Simulation summary

According to WC, ZrN in Immm has a density of states within about 0.4 eV of the Fermi level of 0.333 states/eV per atom.

At the DFT-r2SCAN level, Hf2ZrTiO8 in Pmmm shows a density of 7.164 g/cm³, a mean distance to the nearest neighbour of 2.035 Å, a lattice constant a of 3.169 Å, a lattice constant b of 6.734 Å, a lattice constant c of 6.778 Å and a mean distance from Ti to its 6 nearest neighbours of 2.014 Å.

According to RPBE, the (100) face of BaAl4 in I4/mmm (film 9.2 angstroms in thickness) (remark: doubtful) has a density of states within about 0.2 eV of the Fermi level of 0.481 states/eV per atom.

At the DFT-r2SCAN level, TiGeSi in Fdd2 shows a density of states within about 0.4 eV of the Fermi level of 0.345 states/eV per atom.

According to LAK, the (11-20) face of ordered Al0.5Ga0.5P in P3m1 (film 7.8 angstroms in thickness) has an electron affinity of 3.74 eV.

At the DFT-PBE level, an isolated sheet of SnGe2S2Se3Te shows a mean distance to the nearest neighbour of 2.571 Å, a height between the outermost atoms of 3.411 Å, a lattice constant a of 3.644 Å, a lattice constant b of 19.41 Å, a mean distance from Sn to its 6 nearest neighbours of 2.651 Å and a mean distance from Ge to its 6 nearest neighbours of 2.627 Å.

At the DFT (LDA) level, the (110) face of AlBAs2 in C2/m (film 3.5 angstroms in thickness) shows a calculated smallest direct gap of 0.562 eV.

At the PET-OMat-S (machine-learned potential) level, P substituting for S in Ti2SeS in Pmm2 (under +1.2% of biaxial strain in the (010) plane ({11-20} on the underlying hexagonal axes), 1 in 8) shows a substitution energy of 0.54 eV.

At the DFT-PBEsol level, the Al_Ge defect (site 2 of 2) in ordered Ge0.75Si0.25O2 in C2 (1-in-6 replacement) shows a substitution energy of -0.89 eV.

According to BLYP, the (311) face of LiCd in Fd-3m (film 7.8 angstroms in thickness) has a calculated band gap of 0.00 eV.

At the DFT-PBE level, the (11-20) face of InGaAl2P4 in R3m (film 5.9 angstroms in thickness) shows an ionization energy of 5.62 eV.

According to DFT-PBEsol, the (11-20) surface of SrIn2P2 in P63/mmc (4.1 Å film) has an ionization energy of 3.68 eV.

At the DFT-PBEsol level, a neutral O interstitial in Mo6InAs in Pm-3 (32-atom cell, from the pure elements) shows a formation energy of 0.88 eV.

When bulk TiO2 (anatase, I41/amd) is measured, the smallest direct gap is 3.98 eV (experiment quoted from earlier work). According to DFT-PBE, the (010) surface of TiO2-II in Pbcn (10.9 Å film) has a calculated smallest direct gap of 2.699 eV.

According to DFT (LDA), the (11-20) face of ordered Sc0.5Al0.5N in P-6m2 (film 7.0 angstroms in thickness) has an ionization energy of 3.67 eV.

At the DFT-PBE level, the Zr_Ti defect in TiNiSi2 in P4/mmm (1-in-8 replacement) (remark: doubtful: it includes the strain energy of another functional's geometry) shows a substitution energy of 0.24 eV.

According to PET-OMat-S (machine-learned potential), ScNbAl2Sb2 in F222 has a volume of 19.9 Å³/atom.

At the DFT-PBEsol level, the (010) surface of TiPdSi2 in Pmn21 (11.4 Å film) shows a mean distance to the nearest neighbour of 2.490 Å, a distance between the film's outermost nuclei of 9.869 Å and a shortest distance between two atoms of 2.404 Å.

According to r²SCAN+D3(BJ), an isolated sheet of SiSSe in P3m1 (2 monolayers) (remark: doubtful) has an ionization energy of 6.27 eV.

At the DFT-PBE level, the (110) face of VAuZn2 in P4/mmm (film 5.8 angstroms in thickness) shows a density of states within about 0.2 eV of the Fermi level of 0.570 states/eV per atom.

According to DFT-PBEsol, the (100) surface of BaAgNiP2 in I-4m2 (4.1 Å film) has a density of states within about 0.2 eV of the Fermi level of 0.700 states/eV per atom.

According to DFT-PBEsol, the (100) face of hafnium oxide in Pca21 (film 10.5 angstroms in thickness) has an ionization energy of 7.08 eV.

At the DFT-PBE level, a neutral N interstitial in Co3S4 in I41/amd (28-atom cell) shows a density of states within about 0.4 eV of the Fermi level of 0.614 states/eV per atom.

According to rev-vdW-DF2, the (110) surface of PtPd in I41/amd (9.8 Å film) has a density of states within about 0.2 eV of the Fermi level of 2.097 states/eV per atom.

At the DFT-HSE06 level, ordered Mg0.75Zn0.25O in Pm-3m (remark: doubtful: it includes the strain energy of another functional's geometry) shows an energy of mixing from MgO and ZnO in the Fm-3m structure of -2.396 meV/atom.

At the DFT-PBE level, the (10-10) surface of V2C in P-3m1 (9.9 Å film) shows a work function of 2.73 eV.

According to DFT-PBEsol, the Si_N defect in actinium nitride in P63mc (doped with 16.7% silicon) (remark: doubtful: a missing or small moment may come from starting with too little spin, or none) has a density of states within about 0.4 eV of the Fermi level of 0.628 states/eV per atom.

At the MACE-MPA-0+D3(BJ) (machine-learned potential) level, an isolated sheet of 1T-hafnium diselenide (3 monolayers) shows a cleavage energy of 0.49 J/m2.

According to DFT-PBE, the (100) face of Rb2PtS2 in Immm (film 7.4 angstroms in thickness) has a work function of 2.90 eV.

At the DFT (LDA) level, the Al_Sn defect in ordered Sn0.25Si0.25Ge0.5 in R3m (in-plane biaxial strain of +3%, (0001) orientation (pseudocubic {111}), 1-in-7 substitution) shows a density of states within about 0.4 eV of the Fermi level of 0.152 states/eV per atom.

According to PET-OMat-S (machine-learned potential), Ge3Sn2SiN8 in Pm has a bulk modulus of 152 GPa.

According to DFT-PBE, the Sb_Bi^0 defect (next to 3 Se and 3 Te) in a sheet of BiSbSeTe2 (calculated in a cell of 20 atoms) (remark: doubtful) has an ionization energy of 5.72 eV.